DFT results

* Na₂Ni₃O₆ (C2/m): r²SCAN+rVV10 volume 10.2 Å³/atom
* Li₂ZrBr₅Cl (Cc): DFT-r2SCAN volume 27.7 Å³/atom
* GdAlWO₆ (Pna2₁): r²SCAN+U volume 11.2 Å³/atom
* HfTeSe (P3m1): r²SCAN+D4 volume 28.6 Å³/atom
* K₂Fe₃CuAs₄ (Ibam): r²SCAN+rVV10 volume 20.9 Å³/atom
* Rb₂CoF₆ (Fm-3m): r²SCAN+U volume 16.6 Å³/atom; vs experimental value: volume 16.82 Å³/atom (diffraction)
* CoBO₃ (P6₃/m): r²SCAN+U volume 9.0 Å³/atom
* La₂Pt₂SiAs (P-3m1): DFT-r2SCAN volume 22.5 Å³/atom
* YWB4 (Pbam): DFT-r2SCAN volume 10.6 Å³/atom
* GdYAl₄ (F-43m): DFT-r2SCAN volume 20.3 Å³/atom
* Eu2MgWO6 (P21/c): DFT-PBE volume 12.5 Å³/atom
* YMg₃N₃ (P6₃/mmc): DFT-r2SCAN volume 13.1 Å³/atom
* CoZr₄N₄ (P4/nmm): DFT-r2SCAN volume 12.1 Å³/atom
* BPH3F5 (P-1): r²SCAN+D4 volume 10.8 Å³/atom
* Zr₅Sb₄ (P6₃/mcm): r²SCAN+rVV10 volume 22.0 Å³/atom
* Nb₂O₃ (diniobium trioxide) (C2/c): r²SCAN+D4 volume 11.5 Å³/atom
* Cu₃BeI₅ (C222): r²SCAN+rVV10 volume 28.1 Å³/atom
* FeOF (iron(III) oxyfluoride) (P2₁3): r²SCAN+U volume 10.2 Å³/atom
* BaAuAs (P6₃/mmc): DFT-r2SCAN volume 27.6 Å³/atom
* Ba2SnTcO6 (P4/mmm): DFT-r2SCAN volume 13.6 Å³/atom
* CuCrSe₂ (copper chromium diselenide) (R3m): DFT-r2SCAN volume 18.6 Å³/atom
* hexagonal La2O3 (P-3m1): DFT-PBE volume 16.6 Å³/atom; vs experimental value: La2O3 (Ia-3): volume 18.62 Å³/atom (diffraction)
* Ca₃Zn₆Ga₂N₈ (P3m1): DFT-r2SCAN volume 12.1 Å³/atom
* NbS₂Cl₂ (C2/m): HSE06+D3 volume 20.6 Å³/atom; vs experimental value: volume 21.90 Å³/atom (diffraction)